[DFT (r2SCAN)] LuScTa2O8 in P2, neutral Sc-on-Ta antisite (site 2 of 2), 24-atom cell, from the pure elements (remark: doubtful: it includes the strain energy of another functional's geometry): defect formation energy = 4.91 eV
[DFT (LDA)] W2VN3 in #155, neutral vacancy on the vanadium sublattice (v_V), 24-atom supercell: mean outward shift of the defect site's first shell of neighbours = 0.071 Å, largest shift of a host atom = 0.079 Å
[DFT (r2SCAN)] ordered W0.5Mo0.5O3 in #99, niobium on the molybdenum site (Nb_Mo), substituted fraction x = 1/4 (remark: doubtful): net spin moment of the cell = 0.047 μB, largest spin moment on one atom = 0.004 μB
[DFT (LDA)] HfSiC2 in #160, (0001) biaxial strain ε∥ = +2.25%, ordered-cell indexing: calculated widest gap near the Fermi level = 1.294 eV, calculated gap between filled and empty levels = 1.294 eV
[DFT (r2SCAN)] TaNb2VO8 in #35, neutral vacancy on the oxygen sublattice (v_O) (site 2 of 4), 24-atom supercell: density of states within about 0.4 eV of the Fermi level = 0.401 states/eV per atom, spin polarisation near the Fermi level = 25.54 %, net spin moment of the cell = 4.885 μB, largest spin moment on one atom = 2.312 μB
[PET-OMAD-S (machine-learned potential)] NbWMoSi6 in Fmm2, (100) surface, 6.8 Å film: surface energy = 2.17 J/m2
[DFT (PBEsol)] Pb4Pt in #68: lowest optical phonon at the zone centre (negative if imaginary) = 29.89 cm⁻¹
[PBE+D3(BJ)] ordered Cd0.5Hg0.5S in #160: calculated gap between filled and empty levels = 0.172 eV
[HSE06@PBE] MgSiN2 in #156: calculated smallest direct gap = 2.864 eV; vs expt.: MgSiN2 (Pna21): smallest direct gap 6.35 eV (film, optical transmittance)
[DFT (LDA)] PbSnO2 in P4mm, sheet, 1 layer: energy of formation = -1.21 eV/atom
[r2SCAN+rVV10] CaMg2Sb2 in P-3m1, (0001) surface, 22.4 Å film: calculated band gap = 1.39 eV
[DFT (PBEsol)] B2 AlCo (remark: doubtful): density of states within about 0.4 eV of the Fermi level = 0.428 states/eV per atom
[HSE06@PBE] Al2O3, (100) film, about 12 Å thick, with In for the outermost Al: calculated smallest direct gap = 4.765 eV
[revPBE+D3(BJ)] hexagonal ZnSe(11-20) surface, 10.1 Å thin film: ionization energy = 5.71 eV; vs expt.: ZnSe (F-43m): ionisation energy 6.7 eV (approximate value)
[DFT (PBE)] TiMoN2 in P-6, Hf substituting for Ti (site 1 of 3), 16.7% Hf: density of states within about 0.4 eV of the Fermi level = 0.191 states/eV per atom
[DFT (r2SCAN)] Te(100) surface in #65, 6.8 Å thin film (remark: doubtful): work function = 4.78 eV; vs expt.: Te (A8, P3121): work function 4.76 eV (photoelectric)
[rVV10] orthorhombic SnTi3(001) surface, 9.4 Å thin film: density of states within about 0.2 eV of the Fermi level = 1.377 states/eV per atom
[DFT (PBEsol)] ZnGaInO4 in #160, neutral vacancy on the zinc sublattice (V_Zn), 28-atom supercell: net spin moment of the cell = 2 μB, largest spin moment on one atom = 0.385 μB
[WC] YLa3 in #194, lutetium on the yttrium site (Lu_Y), substituted fraction x = 1/6 (remark: doubtful: it includes the strain energy of another functional's geometry): substitution energy = 0.05 eV
[PBE+D3(BJ)] β-InSe in P63/mmc, sheet, 2 layers: lowest optical phonon at the zone centre (negative if imaginary) = 11.71 cm⁻¹
[PBE+D3] ordered Al2Mg0.5Zn0.5O4 in #216: energy of formation = -2.91 eV/atom
[r2SCAN+rVV10] CdI2-type SnSe2, isolated sheet, 4 monolayers: ionization energy = 6.18 eV
[DFT (PBEsol)] Pd5PtSi3(010) surface in #38, 11.1 Å thin film: surface energy = 1.73 J/m2
[DFT (LDA)] orthorhombic GeSe, isolated sheet, 1 layer thick: ionization energy = 4.79 eV; vs expt.: GeSe (orthorhombic layered, Pnma): ionisation energy 5.48 eV (XPS)